* Rb3Pd2H3 [I4/mmm]: r²SCAN atomic volume 23 Å³/atom
* BaYCo2O5 [Pmma]: r²SCAN max. atomic moment 2.53 μB, magnetisation μ_0M 0.00 T, lowest energy among non-FM spin configurations, referenced to FM -169 meV per magnetic atom
* NaBeAsO4 [Pc]: DD-r2SCANH with spin-orbit coupling theoretical band gap E_g 8.8 eV
* K2NiSb2 (potassium nickel antimonide) [Cmmm]: r²SCAN enthalpy of formation -0.3 eV atom⁻¹
* MgVO3 (magnesium vanadium oxide) [Cmcm]: HSE06 theoretical minimum direct band gap 4.25 eV
* (CNCl)(CCl4) [P21/m]: r²SCAN density 1.64 g/cm3, energy above the convex hull of competing phases 182 meV per atom, atomisation energy per atom 3.33 eV atom⁻¹
* CoTaO4 (cobalt tantalum oxide) [I4_1md]: a study of an altermagnet's splitting in HSE06 (with r2SCAN+U's k-mesh correction) (remark: from a coarse k-mesh) average altermagnetic spin splitting (HSE06) 0.064 eV
* BaY2F8 (barium yttrium fluoride) [C2/m]: r2SCAN+rVV10 density 5.11 g/cm3, energy above the convex hull of competing phases -2 meV per atom, atomisation energy per atom 6.12 eV atom⁻¹; vs experimental value: density = 4.97 g/cm³ (monoclinic, single crystal)
* Ti-Cu-Ga compound TiCuGa [P6_3/mmc], NM calculation: r²SCAN atomic volume 14 Å³/atom
* ReMn2CuH6 (rhenium manganese copper hydride) [Fm-3m]: r2SCAN+rVV10 enthalpy of formation 0.1 eV atom⁻¹
* LiSmSe2 (lithium samarium selenide) [Fd-3m]: PBE density 5.34 g/cm3, energy above the convex hull of competing phases -16 meV per atom
* Zr4Ru5Rh2As6 [I4/mmm]: PBE net spin moment 0.0 μ_B/atom
* MnCN2 [Pnma]: r2SCAN+rVV10 density 3.61 g/cm3, energy above the convex hull of competing phases 34 meV per atom, atomisation energy per atom 5.50 eV atom⁻¹
* NaBiS2 (sodium bismuth sulfide) [C2/c]: HSE06 theoretical band gap E_g 1.3 eV; vs experimental value: NaBiS2 (alloy, Fm-3m): band gap = 1.4 eV (nanostructure, optical absorption)
* Ca2CrWO6 [P-1]: r2SCAN+U atomic volume 11 Å³/atom
* norsethite BaMg(CO3)2 [R-3m]: HSE06 net spin moment 0.0 μ_B/atom